| Compound | Symmetry | System | Theory | Remark | Result | experiment |
|---|---|---|---|---|---|---|
| Ge5Si4C | Imm2 | -1.5% biaxial strain in the (001) plane | GFN1-xTB (tight binding) | - | density of states within about 0.2 eV of the Fermi energy 0.094 states/eV per atom | - |
| ZrPtS4 | P2/m | +1% uniaxial strain along [001], other dimensions held | TASK | - | theoretical lowest direct band-gap energy E_dir 1.399 eV | - |
| A-type Ce2O3 | - | -1.5% biaxial strain in the (11-20) plane | DFT (PBEsol) | - | cell length a 3.760 Å; unit cell dimension c 5.844 Å; D_calc 7.505 g cm⁻³; average nearest-neighbor distance 2.341 Å; shortest O nearest-neighbour distance 2.286 Å; d_max from O to its first coordination shell 2.626 Å | unstrained Ce2O3 (D5_2 type, trigonal, P-3m1): a = 3.88, c = 6.06 Å; unstrained Ce2O3 (P-3m1): density 6.6 g/cm³ |
| TaVCo | P4/nbm | - | optPBE-vdW | doubtful: it includes the strain energy of another functional's geometry | E_f -0.14 eV atom⁻¹ | - |
| rock-salt YN | Fm-3m | - | PET-OMat-S (machine-learned potential) | - | average volume per atom 14.7 Å3/atom | volume 14.65 Å³/atom (diffraction) |
| BaYPdNiO5 | P4mm | - | vdW-DF | - | theoretical band gap Eg 0.00 eV | - |
| Mn2FePtNi8 | Cm | -0.8% biaxial strain in the (100) plane | DFT (PBEsol) | - | density of states within about 0.4 eV of the Fermi energy 0.901 states/eV per atom; spin polarization near the Fermi level -3.55 %; highest spin moment of any atom 3.191 μ_B; E(ε) − E(0) 1.906 meV per atom; average in-plane stress (σxx + σyy)/2 (tensile > 0) -3.386 GPa | - |
| A-type Y2O3 | P-3m1 | - | DFT (PBEsol) | - | average volume per atom 13.2 Å3/atom | Y2O3 (Ia-3): volume 15.07 Å³/atom (298 K, diffraction) |
| BeAs2 | C2/c | at 12 GPa | HSE06 hybrid DFT | doubtful | effective mass of electrons 0.35 m_e | - |
| K2NaBi | P6_3/mmc | - | BEEF-vdW | - | C44 7.06 GPa; Poisson's ratio from the Hill-averaged bulk and shear moduli 0.225; speed of sound (longitudinal, polycrystalline) 2.776 km s⁻¹; transverse acoustic velocity vT in polycrystalline form 1.653 km s⁻¹; Debye temperature ΘD from the average sound velocity 156.4 K | - |
| CeN | Fm-3m | +1% biaxial strain in the (111) plane | r2SCAN meta-GGA | doubtful | density of states within about 0.2 eV of the Fermi energy 1.219 states/eV per atom | - |
| LuCoGe3 | I4mm | - | SevenNet-l3i5 (machine-learned potential) | - | wavenumber of the lowest-lying optical phonon at the Brillouin zone centre (negative if imaginary) 58.99 cm-1 | - |
| InGa2BSb4 | R3m | at 4 GPa | r2SCAN+SOC | - | average volume per atom 26.0 Å3/atom | - |
| ordered Cd0.5Zn0.5Se0.25Te0.75 | Fmm2 | - | Stillinger-Weber (force field) | - | bulk modulus B0 53 GPa | - |
| Fe7Pd | I4/mmm | - | optB86b-vdW | - | density of states within about 0.2 eV of the Fermi energy 0.778 states/eV per atom; spin polarization near the Fermi level -47.10 %; highest spin moment of any atom 2.684 μ_B | - |
| K4InBrCl4 | Cm | +2.4% biaxial strain in the (001) plane, other dimensions held | HSE06 hybrid DFT | - | theoretical band gap Eg 4.13 eV | - |